Simulation summary

formula	symmetry	system	theory	remark	result	expt.
LaNi9Si4	I4/mcm	-	r2SCAN meta-GGA	-	mean atomic volume 12.3 Å3/atom	volume = 12.71 Å³/atom (diffraction)
LiAuC2	P-6m2	-	r2SCAN meta-GGA	-	E_form 0.18 eV atom⁻¹	-
TaCoB3	Cmcm	-	DFT (PBE)	-	net magnetization 0.00 μB per atom	-
CaCl2	R-3m	-	r2SCAN+rVV10	-	theoretical density 2.25 g/cm³; atomization energy per atom 4.39 eV atom⁻¹	CaCl2 (Pnnm): density = 2.1 g/cm³ (298 K), cohesive energy = 291.5 kcal/mol, or 4.214 eV per atom
tetragonal RbCrF3 perovskite	I4/mcm	-	r2SCAN+U	-	theoretical density 4.21 g/cm³	-
NaTaO3	Fddd	-	r2SCAN meta-GGA	-	mean atomic volume 13.1 Å3/atom	NaTaO3 (Pnma): volume = 12.54 Å³/atom (diffraction)
KCd4Sb3	R-3m	-	r2SCAN+rVV10	-	theoretical density 5.82 g/cm³; energy above the convex hull of competing phases -7 meV atom⁻¹; atomization energy per atom 2.07 eV atom⁻¹	-
CsAl(CN2)2	I4/mcm	-	r2SCAN meta-GGA	-	high-frequency dielectric constant ε∞ (r2SCAN) 2.67	-
L12 Mn3Sb	Pm-3m	-	r2SCAN meta-GGA	-	mean atomic volume 16.3 Å3/atom	-
Lu2Sc2Ni2C5	Pmm2	-	r2SCAN meta-GGA	-	modulus of rigidity 107 GPa; Young modulus 262 GPa	-
NaCa9	P4/mmm	-	r2SCAN meta-GGA	-	theoretical density 1.50 g/cm³; energy above the convex hull of competing phases 15 meV atom⁻¹; atomization energy per atom 1.97 eV atom⁻¹; total DOS at the Fermi energy 1.18 per eV per atom	-
LiMo3C2O2	P63/mmc	-	r2SCAN meta-GGA	-	mean atomic volume 9.7 Å3/atom	-
Ag2NiO2	C2/m	-	r2SCAN+rVV10	the magnetic order is undecided	net magnetization 0.00 μB per atom	-
K2OsNbO6	P63mc	-	r2SCAN meta-GGA	-	site magnetic moment (max.) 1.21 μ_B; magnetization 0.00 T; energy by which FM order is favored over the best competing order -85 meV per magnetic atom	-
Hf3V2Si3	P63/mcm	-	r2SCAN meta-GGA	-	E_form -0.79 eV atom⁻¹	-
V3O7	C2	-	r2SCAN meta-GGA	-	mean atomic volume 29.3 Å3/atom	-
W4Re2BC4	R-3m	nonmagnetic calculation	r2SCAN meta-GGA	-	E_form -0.08 eV atom⁻¹	-
CsBaCl3	Cmcm	-	DFT (PBE)	-	E_form -2.36 eV atom⁻¹	-
Bi3InSe6	P21/m	-	r2SCAN+rVV10	-	theoretical density 7.15 g/cm³; atomization energy per atom 3.11 eV atom⁻¹	-
LuTaO4	P21/c	-	r2SCAN meta-GGA	-	E_form -3.46 eV atom⁻¹	-
Mg4(CN2)N2	P2/m	-	r2SCAN meta-GGA	-	theoretical density 2.09 g/cm³; atomization energy per atom 4.39 eV atom⁻¹	-
BaHgF4	I4/mcm	-	HSE06 hybrid DFT	-	computed band gap Eg 4.31 eV	-
Cs2Pt	P63/mmc	-	r2SCAN+rVV10	-	bulk elastic modulus 20 GPa	-
Na2Mn2Cl3F3	R32	-	r2SCAN meta-GGA	-	net magnetization 0.00 μB per atom	-
CaMg3Mn2N4	P3m1	-	r2SCAN meta-GGA	-	site magnetic moment (max.) 3.58 μ_B; magnetization 0.00 T	-
PdCl3	C2/c	-	QSGW	-	computed band gap Eg 1.54 eV	-
alpha-Bi2Te3	-	-	rev-vdW-DF2	-	mean atomic volume 35.2 Å3/atom	volume = 33.87 Å³/atom (diffraction)
CsLi5Te2Cl2	C222	-	DFT (PBE)	-	E_form -1.35 eV atom⁻¹	-
scheelite LuNbO4	I41/a	-	G0W0 from r2SCAN (with r2SCAN's spin-orbit coupling added)	-	computed direct QP gap (G₀W₀+SOC) 5.82 eV; computed offset of the smallest direct gap above the band gap in G0W0 with SOC 0.08 eV	-
CaBe2TeO6	R-3	-	r2SCAN meta-GGA	-	E_form -2.33 eV atom⁻¹	-
MgNiGe	F-43m	-	r2SCAN meta-GGA	-	modulus of rigidity 40 GPa; Young modulus 105 GPa	-
ZnTh3P2N8	P-3	-	r2SCAN meta-GGA	-	computed band gap Eg 3.33 eV	-